First-principles data

Formula & Symmetry & Case & Theory & Remark & Result & experimental value \\
\hline
ScInN2 & R-3m & - & PET-OMAD-S (machine-learned potential) & - & bulk modulus B 178 GPa & - \\
cubic SrI2 (strontium diiodide) & No. 225 & - & GGA-PBEsol & without LO-TO splitting & maximum zone-center phonon frequency (no LO-TO splitting) 88 cm⁻¹ & - \\
3C-gallium monophosphide & - & - & DFT-LDA & - & hole effective mass (harmonic mean over directions) 0.197 mₑ & hole mass = 0.67 m_e (300 K) \\
epsilon-dititanium nitride & - & +2.4% strain along [110], no Poisson relaxation & CHGNet 0.3.0 (machine-learned potential) & - & energy relative to the unstrained structure 5.905 meV per atom; σ (uniaxial, tension positive) 5.885 GPa & - \\
alpha-scandium & - & at 4.5 GPa & PW91 & - & volume per atom 23 Å^3/atom & Sc (P63/mmc) at ambient pressure: volume = 24.81 Å³/atom (diffraction) \\
cubic CsIn & No. 227 & - & GGA-PBEsol & - & theoretical density 5.577 g/cm^3; average nearest-neighbour interatomic distance 3.632 Å; lattice parameter a 8.388 Å; ⟨dNN⟩ (Cs site, 8-fold coordination) 3.632 Å & - \\
rock salt rubidium bromide & No. 225 & - & r²SCAN+D3(BJ) & - & computed band-gap energy 5.0 eV & band gap = 7.4 eV (rocksalt) \\
face-centered cubic iridium & - & - & WC & - & near-Fermi-level density of states (DOS, window half-width ≈ 0.2 eV) 0.895 states/eV per atom; average Fermi velocity 8.022 10⁵ m/s; direction-averaged Drude plasma frequency 10.71 eV; direction-averaged resistivity scaling figure of merit (ρ0λ) 3.704 10⁻¹⁶ Ω m² & Ir (Fm-3m): product of resistivity and mean free path = 3.8 10⁻¹⁶ Ω m² (film, 295 K, by Fuchs' model, Fuchs-Sondheimer fit of resistivity against thickness) \\
calcite-type gallium orthoborate & - & - & GGA-PBEsol & - & elastic constant C33 272.0 GPa; elastic constant C44 85.91 GPa; Poisson's ratio from the Hill-averaged bulk and shear moduli 0.275; aggregate compressional wave velocity VP 8.349 km/s; shear sound speed (polycrystalline) 4.652 km/s; elastic Debye temperature θD 752.1 K & - \\
tetragonal PbTiO3 & P4mm & - & GGA-PBEsol & - & lowest optical phonon frequency at Γ (imaginary shown as negative) 92.52 cm⁻¹ & - \\
trigonal TiAl (titanium monoaluminide) & No. 164 & superlattice with a 2 + 2 repeat & GGA-PBEsol & - & room-temperature resistivity 44 micro-ohm cm & TiAl (phase not stated): resistivity = 48.5 μΩ cm (fused sample) \\
2H-aluminium nitride & - & -1% (0001) biaxial strain & MEAM (force field) & - & volume per atom 10 Å^3/atom & unstrained AlN (P63mc): volume = 10.43 Å³/atom (diffraction) \\
famatinite Cu3SbS4 & - & - & optB88-vdW & doubtful: it includes the strain energy of another functional's geometry & formation energy per atom -0.3 eV/atom & formation enthalpy = -200 kJ/mol (298 K, EMF) \\
trigonal TaNbSi & No. 156 & - & PET-OMAD-S (machine-learned potential) & without LO-TO splitting & maximum zone-center phonon frequency (no LO-TO splitting) 457 cm⁻¹ & - \\
tetragonal LaPt2B2C (lanthanum platinum borocarbide) & No. 139 & - & PET-OMat-S (machine-learned potential) & - & volume per atom 14 Å^3/atom & - \\
antifluorite dilithium selenide & - & - & GGA-PBE & - & GH 26.38 GPa; polycrystalline Young's modulus (Hill) 62.78 GPa; elastic constant C11 66.56 GPa; elastic constant C12 17.29 GPa; elastic constant C44 27.62 GPa & - \\
zinc blende ZnTe & - & - & GGA-PBE & - & computed band-gap energy 1.1 eV & band gap = 2.26 eV (cubic, 300 K) \\
rhombohedral Al4C3 & R-3m & -2.4% biaxial strain in the (0001) plane & PET-OMat-S (machine-learned potential) & - & energy relative to the unstrained structure 18.64 meV per atom; average in-plane stress (σxx + σyy)/2 (tensile > 0) -11.15 GPa & - \\
body-centered cubic elemental tantalum & - & +0.5% (001) biaxial strain & PET-MAD-S 1.6 (machine-learned potential) & - & volume per atom 18 Å^3/atom & unstrained Ta (Im-3m): volume = 18.01 Å³/atom (diffraction) \\
AuIn2 & Fm-3m & - & GGA-PBEsol & - & formation energy per atom -0.3 eV/atom & formation enthalpy = -18 kcal/mol (298.15 K) \\
hexagonal molybdenum monophosphide & - & - & LAK & - & near-Fermi-level density of states (DOS, window half-width ≈ 0.2 eV) 0.373 states/eV per atom; average Fermi velocity 6.302 10⁵ m/s & - \\
anatase titanium(IV) oxide & - & at 7.5 GPa & PET-OMAD-S (machine-learned potential) & - & bulk modulus B 197 GPa & TiO2 (I41/amd): bulk modulus = 178 GPa (powder, high-pressure X-ray diffraction) \\
tetragonal Na4Mg3ZnAs4 & No. 121 & - & GGA-PBEsol & - & bulk modulus B 36 GPa & - \\
trigonal ZrSiC2 & No. 156 & -1.5% (0001) biaxial strain & PBE0 & - & computed min. direct gap 1.838 eV & - \\